We ran PET-OMat-S (machine-learned potential) on Ce2BiO2 [I4/mmm] (+3% biaxial strain in the (100) plane) and found that its average volume per atom is 22.2 Å³ per atom. As measured, unstrained Ce2BiO2 (I4/mmm) has a volume of 22.35 Å³/atom (diffraction).